At the DFT-LDA level, the (11$\bar{2}$0) surface of Ge$_{5}$C (P3m1) (t$_{film}$ = 7.5 Å) (remark: doubtful: the gap is so narrow that the bands may be crossed or inverted) shows a calculated lowest direct bandgap of 0.082 eV.
At the PBE+D3 level, the (10$\bar{1}$0) surface of wurtzite zinc telluride (t$_{film}$ = 11.3 Å) shows a calculated lowest direct bandgap of 1.866 eV. Measurements on ZnTe (P63mc) find a band gap of 2.3 eV (nanostructure, micro-photoluminescence of single nanowires at room temperature).
According to DFT (PBE), the (010) surface of Si2N2O (Cmc21) (5.5 Å film) has a calculated lowest direct bandgap of 2.751 eV.
At the HSE06@PBE level, dibismuth tritelluride (R$\bar{3}$m) shows a calculated lowest direct bandgap of 0.535 eV. Experimentally, it has a smallest direct gap of 0.18 eV.